Computed values

Calculations on Sr2SbBr (R-3m) with r2SCAN+rVV10 yield a lattice thermal conductivity along a at 300 K by the Boltzmann equation in r2SCAN of 0.95 W/(m K), a lattice thermal conductivity along b at 300 K by the Boltzmann equation in r2SCAN of 0.95 W/(m K), a lattice thermal conductivity along c at 300 K by the Boltzmann equation in r2SCAN of 0.78 W/(m K), a free path beyond which half of the heat is carried at 300 K by the Boltzmann equation in r2SCAN of 6.4 nm, a mean lattice thermal conductivity with one isotope of each element at 300 K by the Boltzmann equation in r2SCAN of 0.90 W/(m K) and a share of the heat-carrying phonons' scattering that is by four-phonon collisions at 300 K by the Boltzmann equation in r2SCAN of 20.8 %. With r2SCAN, we obtain for HfGe2O6 (No. 136) a lattice thermal conductivity along a at 300 K by the Boltzmann equation in r2SCAN of 10.92 W/(m K), a lattice thermal conductivity along b at 300 K by the Boltzmann equation in r2SCAN of 10.92 W/(m K), a lattice thermal conductivity along c at 300 K by the Boltzmann equation in r2SCAN of 12.05 W/(m K), a free path beyond which half of the heat is carried at 300 K by the Boltzmann equation in r2SCAN of 36.1 nm, a mean lattice thermal conductivity with one isotope of each element at 300 K by the Boltzmann equation in r2SCAN of 11.45 W/(m K) and a share of the heat-carrying phonons' scattering that is by four-phonon collisions at 300 K by the Boltzmann equation in r2SCAN of 3.3 %. With r2SCAN, we obtain for Y2OS2 (No. 14) a lattice thermal conductivity along a at 300 K by the Boltzmann equation in r2SCAN of 3.52 W/(m K), a lattice thermal conductivity along b at 300 K by the Boltzmann equation in r2SCAN of 4.57 W/(m K), a lattice thermal conductivity along c at 300 K by the Boltzmann equation in r2SCAN of 3.79 W/(m K), a free path beyond which half of the heat is carried at 300 K by the Boltzmann equation in r2SCAN of 35.4 nm, a mean lattice thermal conductivity with one isotope of each element at 300 K by the Boltzmann equation in r2SCAN of 3.94 W/(m K) and a share of the heat-carrying phonons' scattering that is by four-phonon collisions at 300 K by the Boltzmann equation in r2SCAN of 4.5 %. With r2SCAN, we obtain for TaRhSn (F-43m) a lattice thermal conductivity along a at 300 K by the Boltzmann equation in r2SCAN of 19.12 W/(m K), a lattice thermal conductivity along b at 300 K by the Boltzmann equation in r2SCAN of 19.12 W/(m K), a lattice thermal conductivity along c at 300 K by the Boltzmann equation in r2SCAN of 19.12 W/(m K), a free path beyond which half of the heat is carried at 300 K by the Boltzmann equation in r2SCAN of 59.1 nm, a mean lattice thermal conductivity with one isotope of each element at 300 K by the Boltzmann equation in r2SCAN of 19.49 W/(m K) and a share of the heat-carrying phonons' scattering that is by four-phonon collisions at 300 K by the Boltzmann equation in r2SCAN of 3.2 %. Calculations on Cu2MgSiTeSe3 (No. 8) with r2SCAN yield a lattice thermal conductivity along a at 300 K by the Boltzmann equation in r2SCAN of 4.24 W/(m K), a lattice thermal conductivity along b at 300 K by the Boltzmann equation in r2SCAN of 4.77 W/(m K), a lattice thermal conductivity along c at 300 K by the Boltzmann equation in r2SCAN of 4.11 W/(m K), a free path beyond which half of the heat is carried at 300 K by the Boltzmann equation in r2SCAN of 143.3 nm, a mean lattice thermal conductivity with one isotope of each element at 300 K by the Boltzmann equation in r2SCAN of 4.44 W/(m K) and a share of the heat-carrying phonons' scattering that is by four-phonon collisions at 300 K by the Boltzmann equation in r2SCAN of 14.0 %. Calculations on Li5YS4 (Immm) with r2SCAN+rVV10 yield a lattice thermal conductivity along a at 300 K by the Boltzmann equation in r2SCAN of 7.16 W/(m K), a lattice thermal conductivity along b at 300 K by the Boltzmann equation in r2SCAN of 3.96 W/(m K), a lattice thermal conductivity along c at 300 K by the Boltzmann equation in r2SCAN of 3.74 W/(m K), a free path beyond which half of the heat is carried at 300 K by the Boltzmann equation in r2SCAN of 25.3 nm, a mean lattice thermal conductivity with one isotope of each element at 300 K by the Boltzmann equation in r2SCAN of 5.01 W/(m K) and a share of the heat-carrying phonons' scattering that is by four-phonon collisions at 300 K by the Boltzmann equation in r2SCAN of 8.1 %. With r2SCAN, we obtain for CuPt-type In0.5Ga0.5P a lattice thermal conductivity along a at 300 K by the Boltzmann equation in r2SCAN of 45.66 W/(m K), a lattice thermal conductivity along b at 300 K by the Boltzmann equation in r2SCAN of 45.66 W/(m K), a lattice thermal conductivity along c at 300 K by the Boltzmann equation in r2SCAN of 42.27 W/(m K), a free path beyond which half of the heat is carried at 300 K by the Boltzmann equation in r2SCAN of 332.8 nm, a mean lattice thermal conductivity with one isotope of each element at 300 K by the Boltzmann equation in r2SCAN of 45.72 W/(m K) and a share of the heat-carrying phonons' scattering that is by four-phonon collisions at 300 K by the Boltzmann equation in r2SCAN of 20.1 %. Calculations on scandium sesquiselenide (No. 70) with r2SCAN+rVV10 yield a lattice thermal conductivity along a at 300 K by the Boltzmann equation in r2SCAN of 4.64 W/(m K), a lattice thermal conductivity along b at 300 K by the Boltzmann equation in r2SCAN of 4.79 W/(m K), a lattice thermal conductivity along c at 300 K by the Boltzmann equation in r2SCAN of 4.37 W/(m K), a free path beyond which half of the heat is carried at 300 K by the Boltzmann equation in r2SCAN of 69.4 nm, a mean lattice thermal conductivity with one isotope of each element at 300 K by the Boltzmann equation in r2SCAN of 4.67 W/(m K) and a share of the heat-carrying phonons' scattering that is by four-phonon collisions at 300 K by the Boltzmann equation in r2SCAN of 3.7 %. Calculations on MoTe2 (P63/mmc) with r2SCAN+rVV10 yield a lattice thermal conductivity along a at 300 K by the Boltzmann equation in r2SCAN of 26.17 W/(m K), a lattice thermal conductivity along b at 300 K by the Boltzmann equation in r2SCAN of 26.17 W/(m K), a lattice thermal conductivity along c at 300 K by the Boltzmann equation in r2SCAN of 2.42 W/(m K), a free path beyond which half of the heat is carried at 300 K by the Boltzmann equation in r2SCAN of 99.4 nm, a mean lattice thermal conductivity with one isotope of each element at 300 K by the Boltzmann equation in r2SCAN of 19.52 W/(m K) and a share of the heat-carrying phonons' scattering that is by four-phonon collisions at 300 K by the Boltzmann equation in r2SCAN of 3.0 %. As measured, MoTe2 (P63/mmc) has a thermal conductivity of 19 W/(m K) (single crystal, in the basal plane, 300 K, beam-offset TDTR) and a thermal conductivity of 2.5 W/(m K) (single crystal, along c, 300 K, TDTR). Calculations on spinel cobalt ferrite with r2SCAN (remark: without scattering by electrons or spins) yield a lattice thermal conductivity along a at 300 K by the Boltzmann equation in r2SCAN of 14.85 W/(m K), a lattice thermal conductivity along b at 300 K by the Boltzmann equation in r2SCAN of 14.85 W/(m K), a lattice thermal conductivity along c at 300 K by the Boltzmann equation in r2SCAN of 14.85 W/(m K), a mean lattice thermal conductivity with one isotope of each element at 300 K by the Boltzmann equation in r2SCAN of 14.87 W/(m K) and a lattice thermal conductivity in its best direction at 300 K by the Boltzmann equation in r2SCAN of 14.85 W/(m K). In experiments on it, the thermal conductivity is 6.28 W/(m K) (inverse spinel, 298 K, approximate value) and the thermal conductivity is 6.28 W/(m K) (inverse spinel, 298 K, approximate). Calculations on orthorhombic bismuth metasilicate (No. 36) with r2SCAN yield a lattice thermal conductivity along a at 300 K by the Boltzmann equation in r2SCAN of 1.06 W/(m K), a lattice thermal conductivity along b at 300 K by the Boltzmann equation in r2SCAN of 1.71 W/(m K), a lattice thermal conductivity along c at 300 K by the Boltzmann equation in r2SCAN of 3.22 W/(m K), a free path beyond which half of the heat is carried at 300 K by the Boltzmann equation in r2SCAN of 4.3 nm, a mean lattice thermal conductivity with one isotope of each element at 300 K by the Boltzmann equation in r2SCAN of 2.01 W/(m K) and a share of the heat-carrying phonons' scattering that is by four-phonon collisions at 300 K by the Boltzmann equation in r2SCAN of 19.0 %. Calculations on Ca3Al3N5 (P-1) with r2SCAN yield a lattice thermal conductivity along a at 300 K by the Boltzmann equation in r2SCAN of 6.11 W/(m K), a lattice thermal conductivity along b at 300 K by the Boltzmann equation in r2SCAN of 4.98 W/(m K), a lattice thermal conductivity along c at 300 K by the Boltzmann equation in r2SCAN of 5.56 W/(m K), a free path beyond which half of the heat is carried at 300 K by the Boltzmann equation in r2SCAN of 49.4 nm, a mean lattice thermal conductivity with one isotope of each element at 300 K by the Boltzmann equation in r2SCAN of 5.41 W/(m K) and a share of the heat-carrying phonons' scattering that is by four-phonon collisions at 300 K by the Boltzmann equation in r2SCAN of 10.0 %. Calculations on Y5CuTe4 (No. 87) with r2SCAN (remark: without scattering by electrons; metallic, and in good metals electrons carry most of the heat; the lattice part leaves out scattering by electrons, so may be too high) yield a lattice thermal conductivity along a at 300 K by the Boltzmann equation in r2SCAN of 5.35 W/(m K), a lattice thermal conductivity along b at 300 K by the Boltzmann equation in r2SCAN of 5.35 W/(m K), a lattice thermal conductivity along c at 300 K by the Boltzmann equation in r2SCAN of 9.36 W/(m K), a mean lattice thermal conductivity with one isotope of each element at 300 K by the Boltzmann equation in r2SCAN of 6.79 W/(m K) and a lattice thermal conductivity in its best direction at 300 K by the Boltzmann equation in r2SCAN of 9.36 W/(m K). With r2SCAN, we obtain for SrGa4O7 (C2/c) a lattice thermal conductivity along a at 300 K by the Boltzmann equation in r2SCAN of 4.38 W/(m K), a lattice thermal conductivity along b at 300 K by the Boltzmann equation in r2SCAN of 3.84 W/(m K), a lattice thermal conductivity along c at 300 K by the Boltzmann equation in r2SCAN of 6.34 W/(m K), a free path beyond which half of the heat is carried at 300 K by the Boltzmann equation in r2SCAN of 36.0 nm, a mean lattice thermal conductivity with one isotope of each element at 300 K by the Boltzmann equation in r2SCAN of 4.89 W/(m K) and a share of the heat-carrying phonons' scattering that is by four-phonon collisions at 300 K by the Boltzmann equation in r2SCAN of 12.2 %. With r2SCAN+rVV10, we obtain for Ga2SiTe (I-42d) a lattice thermal conductivity along a at 300 K by the Boltzmann equation in r2SCAN of 12.75 W/(m K), a lattice thermal conductivity along b at 300 K by the Boltzmann equation in r2SCAN of 12.75 W/(m K), a lattice thermal conductivity along c at 300 K by the Boltzmann equation in r2SCAN of 11.13 W/(m K), a free path beyond which half of the heat is carried at 300 K by the Boltzmann equation in r2SCAN of 164.6 nm, a mean lattice thermal conductivity with one isotope of each element at 300 K by the Boltzmann equation in r2SCAN of 12.60 W/(m K) and a share of the heat-carrying phonons' scattering that is by four-phonon collisions at 300 K by the Boltzmann equation in r2SCAN of 10.3 %. With r2SCAN, we obtain for HfZrO4 (P21) a lattice thermal conductivity along a at 300 K by the Boltzmann equation in r2SCAN of 8.54 W/(m K), a lattice thermal conductivity along b at 300 K by the Boltzmann equation in r2SCAN of 10.10 W/(m K), a lattice thermal conductivity along c at 300 K by the Boltzmann equation in r2SCAN of 7.81 W/(m K), a free path beyond which half of the heat is carried at 300 K by the Boltzmann equation in r2SCAN of 47.1 nm, a mean lattice thermal conductivity with one isotope of each element at 300 K by the Boltzmann equation in r2SCAN of 8.86 W/(m K) and a share of the heat-carrying phonons' scattering that is by four-phonon collisions at 300 K by the Boltzmann equation in r2SCAN of 3.0 %. Calculations on RbSbBrF3 (No. 2) with r2SCAN+rVV10 yield a lattice thermal conductivity along a at 300 K by the Boltzmann equation in r2SCAN of 0.77 W/(m K), a lattice thermal conductivity along b at 300 K by the Boltzmann equation in r2SCAN of 0.62 W/(m K), a lattice thermal conductivity along c at 300 K by the Boltzmann equation in r2SCAN of 0.64 W/(m K), a free path beyond which half of the heat is carried at 300 K by the Boltzmann equation in r2SCAN of 3.7 nm, a mean lattice thermal conductivity with one isotope of each element at 300 K by the Boltzmann equation in r2SCAN of 0.66 W/(m K) and a share of the heat-carrying phonons' scattering that is by four-phonon collisions at 300 K by the Boltzmann equation in r2SCAN of 17.2 %. Calculations on K4IrO4 (No. 12) with r2SCAN (remark: without scattering by spins) yield a lattice thermal conductivity along a at 300 K by the Boltzmann equation in r2SCAN of 1.29 W/(m K), a lattice thermal conductivity along b at 300 K by the Boltzmann equation in r2SCAN of 1.85 W/(m K), a lattice thermal conductivity along c at 300 K by the Boltzmann equation in r2SCAN of 1.49 W/(m K), a mean lattice thermal conductivity with one isotope of each element at 300 K by the Boltzmann equation in r2SCAN of 1.60 W/(m K) and a lattice thermal conductivity in its best direction at 300 K by the Boltzmann equation in r2SCAN of 1.85 W/(m K). With r2SCAN+rVV10, we obtain for ordered Mg0.75Cd0.25Te (No. 115) a lattice thermal conductivity along a at 300 K by the Boltzmann equation in r2SCAN of 6.60 W/(m K), a lattice thermal conductivity along b at 300 K by the Boltzmann equation in r2SCAN of 6.60 W/(m K), a lattice thermal conductivity along c at 300 K by the Boltzmann equation in r2SCAN of 4.83 W/(m K), a free path beyond which half of the heat is carried at 300 K by the Boltzmann equation in r2SCAN of 122.8 nm, a mean lattice thermal conductivity with one isotope of each element at 300 K by the Boltzmann equation in r2SCAN of 6.16 W/(m K) and a share of the heat-carrying phonons' scattering that is by four-phonon collisions at 300 K by the Boltzmann equation in r2SCAN of 18.0 %. With r2SCAN+rVV10, we obtain for La2SnTe (No. 15) (remark: without scattering by electrons; metallic, and in good metals electrons carry most of the heat; the lattice part leaves out scattering by electrons, so may be too high) a lattice thermal conductivity along a at 300 K by the Boltzmann equation in r2SCAN of 16.86 W/(m K), a lattice thermal conductivity along b at 300 K by the Boltzmann equation in r2SCAN of 14.61 W/(m K), a lattice thermal conductivity along c at 300 K by the Boltzmann equation in r2SCAN of 17.07 W/(m K), a mean lattice thermal conductivity with one isotope of each element at 300 K by the Boltzmann equation in r2SCAN of 16.74 W/(m K) and a lattice thermal conductivity in its best direction at 300 K by the Boltzmann equation in r2SCAN of 17.11 W/(m K). Calculations on chalcopyrite BeSnP2 with r2SCAN yield a lattice thermal conductivity along a at 300 K by the Boltzmann equation in r2SCAN of 36.96 W/(m K), a lattice thermal conductivity along b at 300 K by the Boltzmann equation in r2SCAN of 36.96 W/(m K), a lattice thermal conductivity along c at 300 K by the Boltzmann equation in r2SCAN of 33.02 W/(m K), a free path beyond which half of the heat is carried at 300 K by the Boltzmann equation in r2SCAN of 431.6 nm, a mean lattice thermal conductivity with one isotope of each element at 300 K by the Boltzmann equation in r2SCAN of 42.16 W/(m K) and a share of the heat-carrying phonons' scattering that is by four-phonon collisions at 300 K by the Boltzmann equation in r2SCAN of 7.0 %. With r2SCAN, we obtain for orthorhombic barium silicide a lattice thermal conductivity along a at 300 K by the Boltzmann equation in r2SCAN of 1.31 W/(m K), a lattice thermal conductivity along b at 300 K by the Boltzmann equation in r2SCAN of 1.59 W/(m K), a lattice thermal conductivity along c at 300 K by the Boltzmann equation in r2SCAN of 1.43 W/(m K), a free path beyond which half of the heat is carried at 300 K by the Boltzmann equation in r2SCAN of 33.9 nm, a mean lattice thermal conductivity with one isotope of each element at 300 K by the Boltzmann equation in r2SCAN of 1.45 W/(m K) and a share of the heat-carrying phonons' scattering that is by four-phonon collisions at 300 K by the Boltzmann equation in r2SCAN of 5.0 %. When BaSi2 (Pnma) is measured, the thermal conductivity is 1.6 W/(m K) (polycrystal, 295 K). Calculations on Nd3BiO4Cl4 (No. 25) with r2SCAN yield a lattice thermal conductivity along a at 300 K by the Boltzmann equation in r2SCAN of 5.93 W/(m K), a lattice thermal conductivity along b at 300 K by the Boltzmann equation in r2SCAN of 4.23 W/(m K), a lattice thermal conductivity along c at 300 K by the Boltzmann equation in r2SCAN of 1.22 W/(m K), a free path beyond which half of the heat is carried at 300 K by the Boltzmann equation in r2SCAN of 15.2 nm, a mean lattice thermal conductivity with one isotope of each element at 300 K by the Boltzmann equation in r2SCAN of 3.84 W/(m K) and a share of the heat-carrying phonons' scattering that is by four-phonon collisions in r2SCAN at 300 K of 6.56 %. Calculations on Zn2GeTe4 (No. 121) with r2SCAN yield a lattice thermal conductivity along a at 300 K by the Boltzmann equation in r2SCAN of 3.92 W/(m K), a lattice thermal conductivity along b at 300 K by the Boltzmann equation in r2SCAN of 3.92 W/(m K), a lattice thermal conductivity along c at 300 K by the Boltzmann equation in r2SCAN of 5.61 W/(m K), a free path beyond which half of the heat is carried at 300 K by the Boltzmann equation in r2SCAN of 90.0 nm, a mean lattice thermal conductivity with one isotope of each element at 300 K by the Boltzmann equation in r2SCAN of 4.58 W/(m K) and a share of the heat-carrying phonons' scattering that is by four-phonon collisions at 300 K by the Boltzmann equation in r2SCAN of 9.4 %. With r2SCAN, we obtain for CsPN2 (No. 15) a lattice thermal conductivity along a at 300 K by the Boltzmann equation in r2SCAN of 6.08 W/(m K), a lattice thermal conductivity along b at 300 K by the Boltzmann equation in r2SCAN of 0.84 W/(m K), a lattice thermal conductivity along c at 300 K by the Boltzmann equation in r2SCAN of 47.76 W/(m K), a free path beyond which half of the heat is carried at 300 K by the Boltzmann equation in r2SCAN of 26.3 nm, a mean lattice thermal conductivity with one isotope of each element at 300 K by the Boltzmann equation in r2SCAN of 16.59 W/(m K) and a share of the heat-carrying phonons' scattering that is by four-phonon collisions at 300 K by the Boltzmann equation in r2SCAN of 19.3 %. Calculations on Cu2CdGeTe3S (No. 8) with r2SCAN yield a lattice thermal conductivity along a at 300 K by the Boltzmann equation in r2SCAN of 4.21 W/(m K), a lattice thermal conductivity along b at 300 K by the Boltzmann equation in r2SCAN of 3.91 W/(m K), a lattice thermal conductivity along c at 300 K by the Boltzmann equation in r2SCAN of 3.74 W/(m K), a free path beyond which half of the heat is carried at 300 K by the Boltzmann equation in r2SCAN of 109.8 nm, a mean lattice thermal conductivity with one isotope of each element at 300 K by the Boltzmann equation in r2SCAN of 3.87 W/(m K) and a share of the heat-carrying phonons' scattering that is by four-phonon collisions at 300 K by the Boltzmann equation in r2SCAN of 13.2 %. Calculations on CaMg14ZnO16 (No. 139) with r2SCAN yield a lattice thermal conductivity along a at 300 K by the Boltzmann equation in r2SCAN of 17.11 W/(m K), a lattice thermal conductivity along b at 300 K by the Boltzmann equation in r2SCAN of 17.11 W/(m K), a lattice thermal conductivity along c at 300 K by the Boltzmann equation in r2SCAN of 17.29 W/(m K), a free path beyond which half of the heat is carried at 300 K by the Boltzmann equation in r2SCAN of 136.8 nm, a mean lattice thermal conductivity with one isotope of each element at 300 K by the Boltzmann equation in r2SCAN of 17.66 W/(m K) and a share of the heat-carrying phonons' scattering that is by four-phonon collisions at 300 K by the Boltzmann equation in r2SCAN of 6.8 %. Calculations on Cu2ZnO4 (No. 141) with r2SCAN yield a lattice thermal conductivity along a at 300 K by the Boltzmann equation in r2SCAN of 32.48 W/(m K), a lattice thermal conductivity along b at 300 K by the Boltzmann equation in r2SCAN of 32.48 W/(m K), a lattice thermal conductivity along c at 300 K by the Boltzmann equation in r2SCAN of 6.99 W/(m K), a free path beyond which half of the heat is carried at 300 K by the Boltzmann equation in r2SCAN of 50.9 nm, a mean lattice thermal conductivity with one isotope of each element at 300 K by the Boltzmann equation in r2SCAN of 24.98 W/(m K) and a share of the heat-carrying phonons' scattering that is by four-phonon collisions at 300 K by the Boltzmann equation in r2SCAN of 6.0 %. With r2SCAN, we obtain for Al4TiO8 (C2/m) a lattice thermal conductivity along a at 300 K by the Boltzmann equation in r2SCAN of 10.84 W/(m K), a lattice thermal conductivity along b at 300 K by the Boltzmann equation in r2SCAN of 30.71 W/(m K), a lattice thermal conductivity along c at 300 K by the Boltzmann equation in r2SCAN of 13.76 W/(m K), a free path beyond which half of the heat is carried at 300 K by the Boltzmann equation in r2SCAN of 34.6 nm, a mean lattice thermal conductivity with one isotope of each element at 300 K by the Boltzmann equation in r2SCAN of 18.81 W/(m K) and a share of the heat-carrying phonons' scattering that is by four-phonon collisions at 300 K by the Boltzmann equation in r2SCAN of 6.0 %. With r2SCAN+rVV10, we obtain for HgGaSbTe (R3m) (remark: without scattering by electrons) a lattice thermal conductivity along a at 300 K by the Boltzmann equation in r2SCAN of 2.15 W/(m K), a lattice thermal conductivity along b at 300 K by the Boltzmann equation in r2SCAN of 2.15 W/(m K), a lattice thermal conductivity along c at 300 K by the Boltzmann equation in r2SCAN of 1.23 W/(m K), a mean lattice thermal conductivity with one isotope of each element at 300 K by the Boltzmann equation in r2SCAN of 1.86 W/(m K) and a lattice thermal conductivity in its best direction at 300 K by the Boltzmann equation in r2SCAN of 2.15 W/(m K). With r2SCAN+rVV10, we obtain for Al2GeTe (I-42d) a lattice thermal conductivity along a at 300 K by the Boltzmann equation in r2SCAN of 24.13 W/(m K), a lattice thermal conductivity along b at 300 K by the Boltzmann equation in r2SCAN of 24.13 W/(m K), a lattice thermal conductivity along c at 300 K by the Boltzmann equation in r2SCAN of 21.68 W/(m K), a free path beyond which half of the heat is carried at 300 K by the Boltzmann equation in r2SCAN of 375.8 nm, a mean lattice thermal conductivity with one isotope of each element at 300 K by the Boltzmann equation in r2SCAN of 24.57 W/(m K) and a share of the heat-carrying phonons' scattering that is by four-phonon collisions at 300 K by the Boltzmann equation in r2SCAN of 9.6 %. With r2SCAN, we obtain for HfSbTe (No. 71) (remark: without scattering by electrons; metallic, and in good metals electrons carry most of the heat; the lattice part leaves out scattering by electrons, so may be too high) a lattice thermal conductivity along a at 300 K by the Boltzmann equation in r2SCAN of 12.82 W/(m K), a lattice thermal conductivity along b at 300 K by the Boltzmann equation in r2SCAN of 8.84 W/(m K), a lattice thermal conductivity along c at 300 K by the Boltzmann equation in r2SCAN of 8.24 W/(m K), a mean lattice thermal conductivity with one isotope of each element at 300 K by the Boltzmann equation in r2SCAN of 10.36 W/(m K) and a lattice thermal conductivity in its best direction at 300 K by the Boltzmann equation in r2SCAN of 12.82 W/(m K).